First-principles data

AlAsGa$_4$P$_4$ in No. 44 (+0.8% isotropic strain within the (010) plane) was studied in r2SCAN meta-GGA, where its lattice constant a equals 3.921 Å, its lattice constant b equals 3.875 Å, its lattice constant c equals 27.70 Å, its density equals 3.983 g/cm³, its mean distance to the nearest neighbour equals 2.382 Å and its shortest distance from Ga to its first shell of neighbours equals 2.373 Å.

Within r2SCAN meta-GGA, Al4P2AsSb in Amm2 (+0.75% biaxial strain in the (001) plane) is found to have a lattice constant a of 4.058 Å, a lattice constant b of 8.122 Å, a lattice constant c of 11.32 Å, a density of 3.262 g/cm³, a mean distance to the nearest neighbour of 2.436 Å and a shortest distance from P to its first shell of neighbours of 2.385 Å.

In the lab, MoO3 (P21/c) shows a = 7.425 Å (neutron powder diffraction, on the paper's own axes). In the lab, MoO3 (Pnma) shows a density of 4.7 g/cm³ (298 K). β′-MoO$_3$ was studied in DFT (PBEsol), where its lattice constant a equals 7.259 Å, its lattice constant b equals 7.648 Å, its lattice constant c equals 10.67 Å, its density equals 4.386 g/cm³, its mean distance to the nearest neighbour equals 1.769 Å and its β of the conventional cell equals 132.6 °.

Experimentally, SZn (P63mc) has a = 3.82, c = 24.96 Å (8H). Experimentally, SZn (phase not stated) has a density of 4.09 g/cm³ (Irtran 2). Within r2SCAN meta-GGA, 8H-SZn is found to have a lattice constant a of 3.809 Å, a lattice constant c of 24.91 Å, a density of 4.134 g/cm³ and a mean distance to the nearest neighbour of 2.333 Å.

CdZnSn2As4 in I-4 was studied in r2SCAN meta-GGA, where its lattice constant a equals 5.993 Å, its lattice constant c equals 11.94 Å, its density equals 5.539 g/cm³, its mean distance to the nearest neighbour equals 2.537 Å, its shortest distance from Sn to its first shell of neighbours equals 2.619 Å and its longest distance from Sn to its first shell of neighbours equals 2.634 Å.

Within r2SCAN meta-GGA, IrNi5 in Cmmm (-2.25% biaxial strain in the (010) plane) is found to have a lattice constant a of 3.495 Å, a lattice constant b of 10.93 Å, a lattice constant c of 3.474 Å, a density of 12.15 g/cm³, a mean distance to the nearest neighbour of 2.463 Å and a shortest distance from Ni to its first shell of neighbours of 2.460 Å.

Within r2SCAN meta-GGA, TaMo2CrN2 in P4mm is found to have a lattice constant a of 3.061 Å, a lattice constant c of 7.611 Å, a density of 10.55 g/cm³, a mean distance to the nearest neighbour of 2.111 Å and a mean distance from Cr to its 5 nearest neighbours of 2.160 Å.

Within r2SCAN meta-GGA, NiGe in Pm-3m is found to have a lattice constant a of 2.936 Å, a density of 8.619 g/cm³, a mean distance to the nearest neighbour of 2.542 Å and a mean distance from Ge to its 8 nearest neighbours of 2.542 Å.

Within HSE06 hybrid DFT, ordered InP$_{0.75}$As$_{0.25}$ in No. 156 is found to have a lattice constant a of 4.202 Å, a lattice constant c of 13.79 Å, a density of 4.938 g/cm³ and a mean distance to the nearest neighbour of 2.569 Å.

Ge$_5$Sn in No. 156 (pressurized to 6 GPa) was studied in r2SCAN meta-GGA, where its lattice constant a equals 4.015 Å, its lattice constant c equals 9.870 Å, its density equals 5.808 g/cm³, its mean distance to the nearest neighbour equals 2.424 Å, its shortest distance from Sn to its first shell of neighbours equals 2.517 Å and its longest distance from Sn to its first shell of neighbours equals 2.578 Å.

Within HSE06 hybrid DFT, Al$_6$Si$_5$ in No. 167 (-1.6% isotropic strain within the (0001) plane) is found to have a lattice constant a of 11.10 Å, a lattice constant c of 11.57 Å, a density of 2.439 g/cm³, a mean distance to the nearest neighbour of 2.441 Å, a shortest distance from Si to its first shell of neighbours of 2.366 Å and a longest distance from Si to its first shell of neighbours of 2.581 Å.

Experiment gives unstrained BN (r-BN, R3m) a density of 2.29 g/cm³. Experiment gives unstrained BN (rhombohedral, R3m) a = 2.504, c = 10.01 Å (hexagonal axes). r-BN in R3m (-3% uniaxial strain along [11-20]) was studied in r2SCAN+rVV10, where its lattice constant a equals 2.496 Å, its lattice constant c equals 9.669 Å, its density equals 2.415 g/cm³, its mean distance to the nearest neighbour equals 1.421 Å, its shortest distance from B to its first shell of neighbours equals 1.421 Å and its longest distance from B to its first shell of neighbours equals 1.443 Å.

Within DFT (PBEsol), ordered Ga$_{0.5}$Al$_{0.5}$As in No. 166 is found to have a lattice constant a of 3.747 Å, a lattice constant c of 18.22 Å, a density of 5.546 g/cm³ and a mean distance to the nearest neighbour of 2.631 Å.

ordered CdS$_{0.2}$Te$_{0.8}$ in No. 160 (-1.6% uniaxial deformation along [1-100]) was studied in HSE06 hybrid DFT, where its lattice constant a equals 4.500 Å, its lattice constant c equals 55.92 Å, its density equals 5.546 g/cm³, its mean distance to the nearest neighbour equals 2.742 Å, its shortest distance from Cd to its first shell of neighbours equals 2.547 Å and its longest distance from Cd to its first shell of neighbours equals 2.838 Å.

Within r2SCAN meta-GGA, CrTi$_2$ in No. 63 (pressurized to 2 GPa) is found to have a lattice constant a of 3.056 Å, a lattice constant b of 12.76 Å, a lattice constant c of 4.570 Å, a density of 5.507 g/cm³, a mean distance to the nearest neighbour of 2.446 Å and a shortest distance from Ti to its first shell of neighbours of 2.440 Å.

Within r2SCAN meta-GGA, HfLaRh$_2$ in No. 123 is found to have a lattice constant a of 3.279 Å, a lattice constant c of 7.369 Å, a density of 10.96 g/cm³ and a mean distance to the nearest neighbour of 2.867 Å.

Al$_4$As$_4$CdS in No. 160 was studied in DFT (PBEsol), where its lattice constant a equals 4.024 Å, its lattice constant c equals 49.47 Å, its density equals 3.965 g/cm³, its mean distance to the nearest neighbour equals 2.429 Å, its shortest distance from Cd to its first shell of neighbours equals 2.551 Å and its longest distance from Cd to its first shell of neighbours equals 2.568 Å.

HfS$_4$Sn in No. 8 was studied in r2SCAN+D3(BJ), where its lattice constant a equals 6.310 Å, its lattice constant b equals 3.646 Å, its lattice constant c equals 11.91 Å, its density equals 5.156 g/cm³, its mean distance to the nearest neighbour equals 2.553 Å and its mean distance from S to its 3 nearest neighbours equals 2.554 Å.

Within DFT (PBEsol), Ag$_3$Cl$_6$CuNa$_2$ in No. 5 (-3.6% isotropic strain within the (100) plane) (remark: doubtful) is found to have a lattice constant a of 13.36 Å, a shortest distance from Na to its first shell of neighbours of 2.640 Å and a strain normal to the (100) plane of 5.739 %.

GeSeSnTe in No. 99 (pressurized to 4.5 GPa) was studied in DFT (PBEsol), where its lattice constant a equals 4.091 Å, its lattice constant c equals 5.949 Å, its density equals 6.637 g/cm³, its mean distance to the nearest neighbour equals 2.742 Å, its shortest distance from Ge to its first shell of neighbours equals 2.583 Å and its longest distance from Ge to its first shell of neighbours equals 2.583 Å.

Within r2SCAN meta-GGA, Cu2CdSnS2Te2 in Fmm2 (at 1 GPa) is found to have a lattice constant a of 8.306 Å, a lattice constant b of 8.331 Å, a lattice constant c of 11.58 Å, a density of 5.616 g/cm³, a mean distance to the nearest neighbour of 2.436 Å and a shortest distance from Sn to its first shell of neighbours of 2.485 Å.

As$_2$Ga$_6$InP$_5$ in No. 160 (-2.25% uniaxial deformation along [11-20]) was studied in HSE06 hybrid DFT, where its lattice constant a equals 3.944 Å, its lattice constant c equals 68.22 Å, its density equals 4.611 g/cm³, its mean distance to the nearest neighbour equals 2.391 Å, its shortest distance from As to its first shell of neighbours equals 2.416 Å and its longest distance from As to its first shell of neighbours equals 2.527 Å.

Within r2SCAN meta-GGA, Al$_3$BP$_4$ in No. 38 is found to have a lattice constant a of 3.700 Å, a lattice constant b of 7.448 Å, a lattice constant c of 10.61 Å, a density of 2.450 g/cm³ and a mean distance to the nearest neighbour of 2.187 Å.

CdHg$_5$Se$_2$Te$_4$ in No. 8 (pressurized to 1 GPa) was studied in r2SCAN meta-GGA, where its lattice constant a equals 14.99 Å, its lattice constant b equals 4.531 Å, its lattice constant c equals 12.74 Å, its density equals 7.562 g/cm³, its mean distance to the nearest neighbour equals 2.725 Å and its shortest distance from Se to its first shell of neighbours equals 2.649 Å.